{"formula": "CaPoO3", "sg": "Pnma", "xc": "r2SCAN", "total magnetic moment per atom [μB per atom]": 0.00}
{"formula": "α-AlF3", "sg": "No. 167", "xc": "r²SCAN+rVV10", "D_calc [g/cm^3]": 3.35, "signed distance to the hull of all other phases (positive above) [meV per atom]": -3839, "atomisation energy per atom [eV per atom]": 5.51, "observed": "density 3.1 g/cm³ (trigonal), cohesive energy 2067.5 kJ/mol (298.15 K, enthalpy of atomisation at 298 K)"}
{"formula": "Ba4Pt3Au", "sg": "P-3m1", "xc": "r2SCAN", "D_calc [g/cm^3]": 8.81, "signed distance to the hull of all other phases (positive above) [meV per atom]": 11, "atomisation energy per atom [eV per atom]": 4.42, "density of states at the Fermi energy [per eV per atom]": 0.45}
{"formula": "GaV3N", "sg": "No. 63", "xc": "r2SCAN", "formation enthalpy [eV per atom]": -0.77}
{"formula": "Sb in GaN", "xc": "VASP (HSE06 on PBE+U geometries)", "trap energy ET − EV [eV]": 1.189, "hole capture barrier [eV]": 0.581, "EPL [eV]": 1.78, "radiative electron capture coefficient [10⁻¹³ cm³/s]": 1.97}
{"formula": "Ba2CuSi", "sg": "Cmcm", "case": "(310) surface", "xc": "r2SCAN", "WF [eV]": 2.10}
{"formula": "HfO2: polar orthorhombic HfO2 with 1 C and 1 La added, and 1 Hf and 2 O removed, in charge state +1, structure edc1d1", "xc": "Our DFT code (PBEsol)", "relative energy (starting structure = 0) [eV]": 1.05}
{"formula": "Ac2ZnO4", "sg": "No. 139", "xc": "r2SCAN", "volume per atom [Å³/atom]": 16.1}
{"formula": "TiSc3GeAs3", "sg": "No. 221", "case": "(100) surface plane", "xc": "r²SCAN+rVV10", "E_surf [J m⁻²]": 0.91}
{"formula": "HgIn2Se4", "sg": "I-4", "xc": "HSE06+D3", "calculated minimum vertical gap between the valence and conduction bands [eV]": 1.47, "D_calc [g/cm^3]": 6.44, "signed distance to the hull of all other phases (positive above) [meV per atom]": -35, "observed": "band gap 1.58 eV (experimental column of Table 2), density 6.3 g/cm³ (defect chalcopyrite)"}
{"formula": "ZnZr", "sg": "No. 221", "xc": "r2SCAN", "total magnetic moment per atom [μB per atom]": 0.00}
{"formula": "HfAc2Te5", "sg": "No. 62", "xc": "r2SCAN", "D_calc [g/cm^3]": 8.03, "signed distance to the hull of all other phases (positive above) [meV per atom]": 20, "atomisation energy per atom [eV per atom]": 4.65}
{"formula": "Sr2PO4I", "sg": "No. 14", "xc": "r2SCAN", "formation enthalpy [eV per atom]": -2.96}
{"formula": "SrSm2S2F4", "sg": "P-4m2", "xc": "r2SCAN", "formation enthalpy [eV per atom]": -3.61}
{"formula": "La2CeO4S", "sg": "R-3m", "xc": "PBEsol", "isochoric thermal pressure coefficient γV at 300 K calculated with PBEsol [MPa/K]": 3.90}
{"formula": "Ti4Ge2N3", "sg": "P-3m1", "case": "(0001) surface", "xc": "r2SCAN", "remark": "on (0001), nearest to Ge", "energy barrier for dissociating gaseous H2 on the surface (r²SCAN) [eV]": 0.35, "r2SCAN transition-state energy for H2 dissociation [eV]": 0.35, "r2SCAN dissociative adsorption energy of H2 (adjacent fragments) [eV]": -0.56}
{"formula": "CaAuPb", "sg": "F-43m", "case": "(110) surface", "xc": "r2SCAN", "WF [eV]": 3.59}
{"formula": "Mg2Cu3SbO6", "sg": "No. 12", "xc": "r2SCAN", "total magnetic moment per atom [μB per atom]": 0.00}
{"formula": "Σ7(21-30) GB in Ti with two segregated Re solutes", "xc": "PBE", "grain boundary formation energy [J m⁻²]": -0.367, "work of separation per unit area [J m⁻²]": 3.75, "segregation energy E_seg [eV per solute]": -1.13, "segregation energy of the most weakly bound segregant [eV]": -1.29}
{"formula": "Mo3Ti", "sg": "No. 223", "xc": "r2SCAN", "D_calc [g/cm^3]": 8.78, "atomisation energy per atom [eV per atom]": 5.38, "density of states at the Fermi energy [per eV per atom]": 0.877}
{"formula": "BaTa2O11As2", "sg": "No. 166", "xc": "r2SCAN", "calculated minimum vertical gap between the valence and conduction bands [eV]": 3.32}
{"formula": "HfBrCl", "sg": "P-3m1", "xc": "HSE06+D3", "formation enthalpy [eV per atom]": -1.54}
{"formula": "GaIr3", "sg": "No. 139", "xc": "r2SCAN", "D_calc [g/cm^3]": 18.96, "signed distance to the hull of all other phases (positive above) [meV per atom]": 67, "atomisation energy per atom [eV per atom]": 6.21, "density of states at the Fermi energy [per eV per atom]": 0.45}
{"formula": "Sn2ScSr2", "sg": "No. 65", "xc": "r2SCAN", "total magnetic moment per atom [μB per atom]": 0.00}
{"formula": "PtSeS", "sg": "No. 156", "xc": "HSE06", "calculated minimum vertical gap between the valence and conduction bands [eV]": 1.23}
{"formula": "HgPd2Sc2", "sg": "No. 99", "xc": "r²SCAN+rVV10", "total magnetic moment per atom [μB per atom]": 0.00}
{"formula": "Ba2CuAs", "sg": "R-3m", "xc": "HSE06", "calculated minimum vertical gap between the valence and conduction bands [eV]": 1.20}
{"formula": "Al3USi", "sg": "No. 65", "case": "(010) surface plane", "xc": "RPBE", "Cl adsorption energy (RPBE) [eV]": -1.99, "adsorption energy of OH calculated with the RPBE functional [eV]": -1.45, "relative adsorption energy Ead(Cl) − Ead(OH) at the RPBE level [eV]": -0.53}
{"formula": "threefold-coordinated F in 2 nm HfO2 on 1.07 nm SiO2 with a +0.4 V dipole", "xc": "HSE06", "E_binding [eV]": 0.000}
{"formula": "Sn2Ni3Mn2", "sg": "No. 115", "xc": "r2SCAN", "D_calc [g/cm^3]": 8.25, "signed distance to the hull of all other phases (positive above) [meV per atom]": -8, "atomisation energy per atom [eV per atom]": 4.08, "density of states at the Fermi energy [per eV per atom]": 0.48}
{"formula": "Ni2ZrY", "sg": "No. 11", "xc": "r2SCAN", "formation enthalpy [eV per atom]": -0.41}
{"formula": "MoS2–WS2 alloy (20% WS2) doped with Nb to 10^20.26 cm⁻³ and grown at 1100 °C at anion share 0.9", "xc": "VASP (PBEsol with hybrid band edges)", "log10 hole carrier concentration (cm-3)": 19.33, "acceptor ionization energy [eV]": 0.179, "common logarithm of the solubility per cubic centimeter": 20.56, "μ − μ_sat [eV]": -0.372}